DFT results

Crystal, Symmetry, Case, Theory, Remark, Mean atomic volume [Å3/atom], measured
NiCu₂Zn, P4/mmm, -, DFT-PBE, -, 12.1, volume 12.01 Å³/atom (diffraction)
InGaNSb, P3m1, -, SevenNet-0 (machine-learned potential), doubtful: it relaxed to a cell whose proportions differ from the given one's by over 8%, 22.4, -
MgTa₁₁Si₈, P4/m, -, PET-OMat-S (machine-learned potential), -, 15.9, -
Ti4O5, I4/m, at 6 GPa, PET-OMAD-S (machine-learned potential), -, 9.5, -
ordered Cd₀.₅Zn₀.₅Ga₂O₄, F4̄3m, -, DFT-PBEsol, -, 10.9, -
Co₃NiSi₄, R3, (112̄0) plane strained biaxially by -2%, PET-OMAD-S (machine-learned potential), -, 10.4, -
CuInO₂, P4mm, at a pressure of 4 GPa, DFT-PBE, -, 12.0, CuInO2 (R-3m) at ambient pressure: volume 13.60 Å³/atom (diffraction)
MnFePtNi, P4mm, -, MACE-MPA-0 (machine-learned potential), -, 13.3, -
tetragonal scheelite NaO₄I, -, -, MACE-MPA-0 (machine-learned potential), -, 16.0, volume 14.18 Å³/atom (diffraction)
BeZnO₂, P3m1, -, MACE-MPA-0 (machine-learned potential), -, 9.6, -
HfZrTiN₃, P3m1, (0001) plane strained biaxially by +1%, DFT-PBEsol, -, 11.0, -
delafossite CuRhO₂, -, -, DFT-PBEsol, -, 11.5, volume 11.71 Å³/atom (diffraction)
BaIrAgIn₂, I4mm, -1% [110] uniaxial strain, DFT-PBEsol, -, 24.3, -
H₂SeO₃, P1, -, vdW-DF-cx, -, 10.5, -
ZrTiN2, P4/mmm, at 1.5 GPa, DFT-PBE, -, 10.9, -
ordered Mg₀.₅Zn₀.₅Se, P6₃mc, -, PBEsol+D3(BJ), -, 24.1, -